Simulation summary

half-Heusler hafnium nickel tin by r2SCAN meta-GGA → lattice constant a 6.070 Å [experimental value: a = 6.08 Å (half-Heusler, synchrotron powder XRD)]
orthorhombic copper(II) sulfate (CuSO$_4$) (space group Pnma) by HSE06 hybrid DFT → lattice constant a 8.388 Å, lattice constant b 6.760 Å, lattice constant c 4.919 Å [experimental value: a = 8.409, b = 6.709, c = 4.833 Å (diffraction, on the paper's own axes)]
alpha-SnSe (space group Pnma) by vdW-DF-cx → lattice constant a 11.472 Å, lattice constant b 4.170 Å, lattice constant c 4.384 Å [experimental value: a = 11.497, b = 4.151, c = 4.452 Å (powder XRD, on the paper's own axes)]
hexagonal lutetium manganite (LuMnO$_3$) (space group P6$_3$cm) by AM05 → lattice constant a 5.972 Å, lattice constant c 11.385 Å [experimental value: a = 6.045, c = 11.394 Å]
monoclinic bismuth manganite (space group C2/c) by revPBE → lattice constant a 9.715 Å, lattice constant b 5.688 Å, lattice constant c 9.882 Å, cell angle β 109.48 degrees [experimental value: a = 9.569, b = 5.602, c = 9.879 Å (single crystal, 4.8 K, single-crystal X-ray diffraction, on the paper's own axes)]
B2 cobalt aluminide by RPBE → lattice constant a 2.874 Å [experimental value: a = 2.86 Å (CsCl type)]
monoclinic CsCdInTe$_3$ (space group C2/c) by r2SCAN+D3 → lattice constant a 12.614 Å, lattice constant b 12.614 Å, lattice constant c 24.545 Å, cell angle β 97.38 degrees
hexagonal Co$_2$Al$_5$ (space group P6$_3$/mmc) by r2SCAN meta-GGA → lattice constant a 7.613 Å, lattice constant c 7.520 Å [experimental value: a = 7.672, c = 7.609 Å (Co2Al5 type, hP28)]
orthorhombic LaAu (space group Pnma) by optB88-vdW → lattice constant a 7.573 Å, lattice constant b 4.889 Å, lattice constant c 5.969 Å [experimental value: a = 7.605 Å (single crystal, 295 K, single-crystal X-ray diffraction, on the paper's own axes)]
hexagonal Bi$_2$Ge$_3$O$_9$ (space group P6$_3$/m) by DFT (PBE) → lattice constant a 7.098 Å, lattice constant c 10.199 Å [experimental value: a = 7.006, c = 9.786 Å (diffraction)]
C15 ZrZn$_2$ by revPBE → lattice constant a 7.453 Å [experimental value: a = 7.396 Å (C15 Cu2Mg type)]
hexagonal VCo$_3$ (space group P6$_3$/mmc) by r2SCAN meta-GGA → lattice constant a 4.974 Å, lattice constant c 12.129 Å [experimental value: a = 5.032, c = 12.27 Å (diffraction)]
cubic Tm$_2$CdS$_4$ (space group Fd$\bar{3}$m) by BEEF-vdW → lattice constant a 11.223 Å [experimental value: a = 11.1 Å (spinel)]
KEuPSe4 (space group P21/m) by HSE06 hybrid DFT → lattice constant a 6.972 Å, lattice constant b 7.073 Å, lattice constant c 9.213 Å, cell angle β 107.03 degrees [experimental value: a = 6.847, b = 6.952, c = 9.044 Å (crystal structure refinement, on the paper's own axes)]
cubic Pd$_2$ZrSn (space group Fm$\bar{3}$m) by optB88-vdW → lattice constant a 6.629 Å [experimental value: a = 6.561 Å (cubic MnCu2Al-type full Heusler, 300 K, powder XRD)]
orthorhombic Tl$_2$Cu$_2$SnS$_4$ (space group Ibam) by revPBE → lattice constant a 5.376 Å, lattice constant b 11.929 Å, lattice constant c 14.009 Å [experimental value: a = 5.379, b = 11.268, c = 13.413 Å (175 K, diffraction, on the paper's own axes)]
rock-salt TmTe (space group Fm-3m), 4f electrons in the valence by PBE+U → lattice constant a 6.408 Å [experimental value: a = 6.338 Å (diffraction)]
orthorhombic GdPt (space group Pnma) by revPBE → lattice constant a 7.247 Å, lattice constant b 4.553 Å, lattice constant c 5.682 Å [experimental value: a = 7.164, b = 4.458, c = 5.574 Å (diffraction, on the paper's own axes)]
monoclinic CsBiGeS$_4$ (space group P2$_1$/c) by AM05 → lattice constant a 6.620 Å, lattice constant b 6.885 Å, lattice constant c 19.453 Å, cell angle β 112.63 degrees
monoclinic K$_3$GdF$_6$ (space group P2$_1$/c) by DFT (PBEsol) → lattice constant a 6.323 Å, lattice constant b 6.579 Å, lattice constant c 10.918 Å, cell angle β 124.18 degrees [experimental value: a = 6.376, b = 6.592 Å (single crystal, single-crystal X-ray diffraction, on the paper's own axes)]
tolbachite (copper(II) chloride) (space group C2/m) by RPBE → lattice constant a 11.819 Å, lattice constant b 3.342 Å, lattice constant c 9.152 Å, cell angle β 139.73 degrees [experimental value: a = 6.897, b = 3.296, c = 6.816 Å (monoclinic layered, 293 K, x-ray powder diffraction, on the paper's own axes)]
chalcopyrite copper aluminum disulfide by vdW-DF2 → lattice constant a 5.486 Å, lattice constant c 10.706 Å [experimental value: a = 5.323 Å]
SbF3 (space group Ama2) by PBE0 → lattice constant a 7.165 Å, lattice constant b 7.725 Å, lattice constant c 5.153 Å [experimental value: a = 7.26, b = 7.46, c = 4.95 Å (single crystal, single-crystal diffraction, on the paper's own axes)]
Ca5(PO4)3F (space group P63/m) by optB88-vdW → lattice constant a 9.392 Å, lattice constant c 6.871 Å [experimental value: a = 9.36, c = 6.88 Å (apatite, X-ray diffraction)]
monoclinic Bi$_2$Hg$_3$S$_2$Cl$_8$ (space group C2/m) by B3LYP → lattice constant a 13.370 Å, lattice constant b 7.696 Å, lattice constant c 9.678 Å, cell angle β 115.74 degrees [experimental value: a = 12.938, b = 7.383, c = 9.261 Å (on the paper's own axes)]
K2Si2O5 (space group Cc) by BLYP (remark: it relaxed far from the starting structure) → lattice constant a 17.048 Å, lattice constant b 11.505 Å, lattice constant c 10.217 Å, cell angle β 116.92 degrees
triclinic thallium antimony sulfide by AM05 → lattice constant a 6.177 Å, lattice constant b 6.443 Å, lattice constant c 11.748 Å, cell angle α 102.41 degrees, cell angle β 96.58 degrees, cell angle γ 105.50 degrees [experimental value: a = 6.123, b = 6.293, c = 11.838 Å (on the paper's own axes)]
β-pyrochlore CsOs$_2$O$_6$ by AM05 → lattice constant a 10.154 Å [experimental value: a = 10.149 Å (β-pyrochlore)]
monoclinic Pb$_2$NbO$_2$(SeO$_3$)$_2$Cl (space group P2$_1$) by rVV10 → lattice constant a 8.534 Å, lattice constant b 5.486 Å, lattice constant c 10.797 Å, cell angle β 111.26 degrees
tetragonal uranium tetraboride (UB$_4$) (space group P4/mbm) by SCAN → lattice constant a 7.002 Å, lattice constant c 3.951 Å [experimental value: a = 7.077, c = 3.983 Å (D1_e (ThB4 type))]
tetragonal barium copper sulfur fluoride (BaCuSF) (space group P4/nmm) by B3LYP → lattice constant a 4.187 Å, lattice constant c 9.218 Å [experimental value: a = 4.123, c = 9.033 Å]
cubic ErPdSb (space group F$\bar{4}$3m) by HSEsol → lattice constant a 6.448 Å [experimental value: a = 6.472 Å (single crystal, single-crystal X-ray diffraction)]